NbReS3Te [P3m1] by MACE-MPA-0 (machine-learned potential) (remark: doubtful: it includes the strain energy of another functional's geometry) → formation energy -0.5 eV/atom
OsRuAl4 [C2/m], [010]–[100] shear strain: +2.4% by DFT (PBE) → energy relative to the unstrained cell 4.373 meV/atom, shear stress 4.172 GPa
Ti6GaBSb [P-6], at 12 GPa by SevenNet-0 (machine-learned potential) → volume 15 Å³/atom
quartz (SiO2) [P3_221], uniaxially strained by +2.4% along [0001] by GW (G0W0@PBE) → calculated smallest direct gap 9.141 eV [lab value: unstrained SiO2 (P42/mnm): optical gap 8.75 eV (single crystal, 290 K, optical absorption threshold)]
GeZnO2 [R-3m] by DFT (r2SCAN) → hole mass (harmonic mean over directions) 0.671 m_e
Cd2ZnS3 [P3m1] by DFT (PBEsol) (remark: without LO-TO splitting) → highest zone-center phonon 326 cm-1
NaBiHf2O6 [P4mm] by DFT (PBEsol) → electron effective mass 0.94 m_e
SnPtS2Se2 [Pm], +4.5% biaxial strain in the (001) plane, other dimensions held by PBE+D3(BJ) → calculated band gap 0.0 eV